compound  space group  experiment  theory  result
Rb3O2F2  Immm  -  r2SCAN  effective mass of electrons along the crystallographic a axis 43 m_0
Cu3B7O13Cl  F-43c  -  r2SCAN+U  ΔE_hull 0.0 meV per atom; density 3.99 g/cm3
NbRb3Se4  I-43m  -  r2SCAN + spin-orbit coupling  valence-band ΔSO 0.18 eV; spin-orbit-induced spin splitting in the valence band 0.00 meV; spin splitting ΔCB 0.00 meV
CuPdLa  P-6m2  -  r2SCAN  ρλ along the worst axis 22.0 ×10⁻¹⁶ Ω m²
Re2La5O12  C2/m  -  r2SCAN  occupation n_5d per La atom 1.1; barycentre of the filled part of the La 5d band referenced to the valence band edge Ev -4.05 eV; occupation n_4f per La atom 0.2; barycentre of the filled part of the La 4f band referenced to the valence band edge Ev -3.11 eV; occupation n_5d per Re atom 4.5; barycentre of the filled part of the Re 5d band referenced to the valence band edge Ev -4.67 eV
Ti2AuGa  Cmmm  -  r2SCAN  mean Bader atomic volume of titanium 11.4 Å³; mean Bader atomic volume of gold 23.4 Å³; mean Bader atomic volume of gallium 19.1 Å³
IrMgGe  P4/nmm  -  r2SCAN  absolute value of eQV_zz/h at the germanium nucleus 32.1 MHz; highest-frequency Ge NQR line 5.36 MHz
C6H8Cl2CuN4  P-1  -  r2SCAN+rVV10  E_f -0.15 eV/atom
Cu7Sc2  R-3m  -  r2SCAN  occupation n_3d per Sc atom 1.9; occupied Sc 3d band center relative to the Fermi level -2.21 eV; occupation n_3d per Cu atom 9.7; occupied Cu 3d band center relative to the Fermi level -3.30 eV
NpBr3 (neptunium(III) bromide)  P6_3/m  -  r2SCAN+U  modulus of the Np atomic spin moment with SO coupling 3.72 μ_B; total spin moment (SOC included) 3.88 μB per formula unit
TiRhPdAl  I-4m2  -  r2SCAN  average Ti Bader charge 1.48 e; average Rh Bader charge -1.68 e; average Pd Bader charge -1.37 e; average Al Bader charge 1.56 e
LaSrS2F  P4/nmm  -  r2SCAN  ΔE_hull 122 meV per atom; cohesive energy 5.44 eV/atom; density 4.23 g/cm3
Y2PdPt  Pmn21  -  r2SCAN  volume per atom 22.1 Å^3/atom
Ga2ZnNi2  P-3m1  -  r2SCAN  shear modulus 66.2 GPa; Young's modulus 172 GPa; Poisson's ratio ν 0.30; density 7.93 g/cm3; inverse volume compressibility 140 GPa; universal elastic anisotropy (AU) 0.43
NbV2Mo  Pmma  -  r2SCAN  imaginary part of the dielectric constant due to interband transitions at 0.5 eV 120; imaginary part of the dielectric constant due to interband transitions at 0.75 eV 66; imaginary part of the dielectric constant due to interband transitions at 1 eV 50; imaginary part of the dielectric constant due to interband transitions at 1.25 eV 35; imaginary part of the dielectric constant due to interband transitions at 1.5 eV 32; imaginary part of the dielectric constant due to interband transitions at 2 eV 27
NaVO2(IO3)2·H2O  P21  volume = 13.60 Å³/atom (293 K, diffraction)  r2SCAN+rVV10  volume per atom 12.8 Å^3/atom
In2YBa  P4/mmm  -  r2SCAN  elastic stiffness constant C11 47.3 GPa; elastic stiffness constant C12 39.8 GPa; elastic stiffness constant C13 28.1 GPa; elastic stiffness constant C33 69.3 GPa; elastic stiffness constant C44 29.8 GPa; elastic stiffness constant C66 39.7 GPa
ScCeTl2Te4  P2/m  -  r2SCAN+rVV10  volume per atom 33.9 Å^3/atom
AuFr4Cl3  Cmmm  -  r2SCAN+rVV10  ΔE_hull 66 meV per atom; density 5.53 g/cm3; formation energy with SOC -1.692 eV/atom
Cs2WO4 (caesium tungstate)  C2/m  -  HSE06  theoretical energy gap 6.31 eV
BiAtCl2  C2/m  -  r2SCAN+rVV10 shifted to the HSE06 gap  static refractive index n(0) 2.37; high-frequency relative permittivity 5.61; refractive index n (λ = 589 nm) 2.56; optical anisotropy Δn in the long-wavelength limit 0.363; Δn at 589 nm 0.511; reciprocal dispersive power 8.6
ordered LiIn0.5Ga0.5Te2  I-4  -  r2SCAN+rVV10  effective mass of holes in the a–b plane 0.75 m_0; hole effective mass along the c axis 0.60 m_0
Na2W2O7  Cmce  -  r2SCAN  theoretical smallest direct gap 4.37 eV; theoretical band-gap energy (incl. SOC) 4.17 eV
Ni2Fe3NbP6O24  R3  -  r2SCAN+U  shortest P–O bond length 1.50 Å; shortest Fe–O bond length 1.91 Å; shortest Nb–O bond length 1.91 Å; shortest Ni–O bond length 2.08 Å